First-principles data

1. hcp Hf (P63/mmc), (11-20) surface, 8.0 Å film: DFT (PBE) mean distance to the closest neighbouring atom 3.017 Å, height difference between the highest and lowest nuclei in the film 6.112 Å, minimum distance between any two atoms 3.006 Å
2. CsCl-type CaTl (Pm-3m), Hf substituting for Ca, 3.12% Hf: DFT (PBE) density of electronic states g(E) within roughly 0.4 eV on either side of the Fermi level 0.549 states/eV per atom
3. cubic ordered Zn0.75Cd0.25Se (P-43m): DFT (PBE) cell volume per atom 25.1 A^3/atom
4. AgCuAl2 (R3m), (11-20) surface, 7.2 Å film: r2SCAN meta-GGA vacuum work function 4.32 eV
5. B1 LaSe: DFT-LDA density of electronic states g(E) within roughly 0.4 eV on either side of the Fermi level 0.532 states/eV per atom
6. tetragonal ordered Mo0.5W0.5O3 (P4mm): DFT (PBE) highest Gamma-point phonon wavenumber of the calculated cell 986.2 1/cm
7. wurtzite CdTe (10-10) surface, 16.2 Å film: PBE+D3 E_vac − E_VBM 5.29 eV; vs experiment: CdTe (phase not stated): ionisation energy = 5.78 eV (photothreshold)
8. hexagonal ordered W0.5Mo0.5Se2 (P-6m2), neutral selenium-site vacancy (VSe) (next to 3 Mo), 24-atom cell: HSE06@PBE calculated largest E_g near the Fermi energy 0.734 eV, calculated ε(lowest unoccupied) − ε(highest occupied) 0.734 eV; vs experiment: W0.5Mo0.5Se2 (monolayer, P63/mmc): optical gap = 1.65 eV (monolayer, 12 K, photoluminescence)
9. monoclinic ordered Sc0.5In0.5N (P2/m), neutral indium-site vacancy (VIn) (site 2 of 2), 24-atom cell, from the pure elements: DFT (PBEsol) formation energy 4.88 eV
10. rock-salt SrO (Fm-3m), chlorine substitutional on oxygen (ClO), 1 in 16: WC (remark: doubtful: the moment doesn't fit the electron count, so bands are partly filled on this k-mesh) total spin magnetic moment of the cell 0.771 μB, largest single-site spin moment (m_max) 0.016 μB
11. rock-salt LiCl (1 1 0) surface, 3.6 Å film: PBE+D3(BJ) (remark: doubtful: it includes the strain energy of another functional's geometry) surface energy 0.41 J m-2
12. tetragonal PdZnAl4 (I422): PET-OMAD-S (machine-learned potential) formation energy per atom -0.29 eV/atom
13. cubic Sn3PbSe4 (Pm-3m): PET-OMat-S (machine-learned potential) longitudinal wave velocity of the polycrystalline aggregate 3.440 km/s, shear sound speed (polycrystalline) 1.862 km/s, Θ_D (elastic) 202.7 K
14. Mo3S4Se2, chlorine substitutional on sulfur (ClS) (site 3 of 4) in a sheet, 1 in 12: DFT (PBE) lattice parameter along the a axis 3.232 Å, lattice constant b 16.81 Å, vertical height h between the lowest and highest atoms 3.317 Å, ⟨d⟩ from the doped site to its 3 NNs 2.587 Å, relative variation of the area per atom 0.405 %
15. hexagonal MoN (P6_3/mmc), bismuth substitutional on molybdenum (BiMo) (site 2 of 2), 1 in 16: DFT-LDA (remark: doubtful: it includes the strain energy of another functional's geometry) substitutional energy 6.05 eV
16. hexagonal MoRuP (10-10) surface (P-62m), 5.2 Å film: r2SCAN+rVV10 vacuum work function 4.22 eV
17. monoclinic ZrSnS2Se2 (Pm), isolated sheet, 1 layer: r2SCAN+D3(BJ) (remark: doubtful) conduction band minimum below the vacuum level 6.23 eV
18. orthorhombic Ta2WCN2 (0 1 0) surface (Amm2), 8.8 Å film: PET-MAD-S 1.6 (machine-learned potential) surface energy 3.42 J m-2
19. monoclinic ordered RuGe0.5Si0.5 (1 0 0) surface (P2_1), 19.2 Å film: r2SCAN meta-GGA vacuum work function 4.62 eV
20. clinopyroxene MgGeO3 (0 0 1) surface (C2/c), 10.3 Å film: DFT (PBE) conduction band minimum below the vacuum level 4.48 eV
21. W3Al5 (Pmmm), Cd substituting for Al (site 3 of 4), 10% Cd: DFT (PBEsol) density of electronic states g(E) within roughly 0.4 eV on either side of the Fermi level 0.607 states/eV per atom
22. GaAlBAs3 (P3m1), neutral Ga vacancy, 24-atom cell, from the pure elements: optB88-vdW (remark: doubtful: it includes the strain energy of another functional's geometry) formation energy 2.25 eV
23. Sc2In (P63/mmc), neutral In vacancy, 36-atom cell: DFT (PBE) (remark: doubtful: the average over energy may be far from the value at the Fermi level itself, and can even change the other way) density of electronic states g(E) within roughly 0.4 eV on either side of the Fermi level 1.183 states/eV per atom
24. α-Fe (0 0 1) surface, 5.6 Å film: WC magnetic moment per atom 2.63 Bohr magnetons per atom
25. trigonal HfZrTiN3 (11-20) surface (P3m1), 6.3 Å film: SevenNet-0 (machine-learned potential) surface energy 2.16 J m-2
26. trigonal Hf4Nb2CN5 (P3m1), tin substitutional on niobium (SnNb) (next to 3 C and 3 N), 16.7% Sn: DFT (PBEsol) lattice parameter along the a axis 3.188 Å, length of lattice vector c 15.48 Å, ⟨d⟩ from the doped site to its 6 NNs 2.252 Å, change in cell volume per atom 1.068 %
27. A-type Sc2O3 (0001) surface, 22.2 Å film: rSCAN calculated VBM–CBM gap 4.10 eV; vs experiment: bulk Sc2O3 (Ia-3): band gap = 6.0 eV (approximate)
28. Mn2Fe3 (C2/m): DFT (PBEsol) lattice parameter along the a axis 8.736 Å, lattice constant b 2.773 Å, length of lattice vector c 6.203 Å, ρ_calc 8.602 g/cm^3, mean distance to the closest neighbouring atom 2.390 Å, conventional unit cell angle β 134.6 degrees
29. cubic Zn4S3O (Pm-3m): PET-OMAD-S (machine-learned potential) cell volume per atom 14.4 A^3/atom
30. orthorhombic TiIrSi2 (Pmn2_1): r2SCAN meta-GGA density of electronic states g(E) within roughly 0.2 eV on either side of the Fermi level 0.464 states/eV per atom
31. corundum-type In2O3 (0001) surface (R-3c), 4.9 Å film: HSE06@PBE E_vac − E_VBM 6.78 eV; vs experiment: In2O3 (Ia-3): ionisation energy = 8.15 eV
32. TiSi (Cmmm), (100) surface, 9.0 Å film: DFT (PBEsol) (remark: doubtful) density of electronic states g(E) within roughly 0.2 eV on either side of the Fermi level 0.772 states/eV per atom